According to WC, 1T-PtTe2 (remark: doubtful: it includes the strain energy of another functional's geometry) has an E_form of -0.36 eV per atom. In experiments on it, the formation enthalpy is -14 kcal/mol (298 K).

According to rev-vdW-DF2, PdPtSe2S2 (P-1) has an E_form of -0.30 eV per atom.

At the AM05 level, ZnMgCd4Se2Te4 (P3m1) (remark: doubtful: it includes the strain energy of another functional's geometry) shows an E_form of -0.55 eV per atom.

According to PBE+D3, AuAsO3 (C2/c) (remark: doubtful: it includes the strain energy of another functional's geometry) has an E_form of -0.63 eV per atom.

At the DFT (LDA) level, a nanosheet of SnGeBi4Se8 shows an E_form of -0.25 eV per atom.

At the DFT (PBEsol) level, CoFe2O4 (cobalt iron oxide) (Fd-3m) shows an E_form of -1.18 eV per atom. Experimentally, it has a formation enthalpy of -1089 kJ/mol (298 K).

At the DFT (LDA) level, Zr2TaNb2N5 (zirconium tantalum niobium nitride) (Imm2) (remark: doubtful: it includes the strain energy of another functional's geometry) shows an E_form of -1.93 eV per atom.

According to TPSS, ZnCdGa4O8 (F-43m) (remark: doubtful: it includes the strain energy of another functional's geometry) has an E_form of -1.76 eV per atom.

According to DFT (PBE), BiPb2SbS6 (C2/m) has an E_form of -0.21 eV per atom.

According to DFT (LDA), Pt2GeSi (Pmn21) (remark: doubtful: it includes the strain energy of another functional's geometry) has an E_form of -0.61 eV per atom.

According to DFT (PBE), GeAs3 (Im-3m) has an E_form of 0.10 eV per atom.

According to PET-MAD-S 1.6 (machine-learned potential), AlGaSc2YN5 (Cm) has an E_form of -1.51 eV per atom.

At the DFT (LDA) level, beta-Si3N4 (remark: doubtful: it includes the strain energy of another functional's geometry) shows an E_form of -1.47 eV per atom. Experiment gives Si3N4 (P63/m) a formation enthalpy of -828 kJ/mol (powder, 298.15 K, fluorine combustion calorimetry).

According to MACE-MPA-0 (machine-learned potential), SnHf4GeSi2O16 (P-4m2) has an E_form of -2.99 eV per atom.

At the DFT (r2SCAN) level, La4HfZr2O12 (lanthanum hafnium zirconium oxide) (R-3) (remark: doubtful: it includes the strain energy of another functional's geometry) shows an E_form of -3.84 eV per atom.

At the PET-OMat-S (machine-learned potential) level, MnSb4 (manganese antimonide) (C2/m) shows an E_form of 0.06 eV per atom.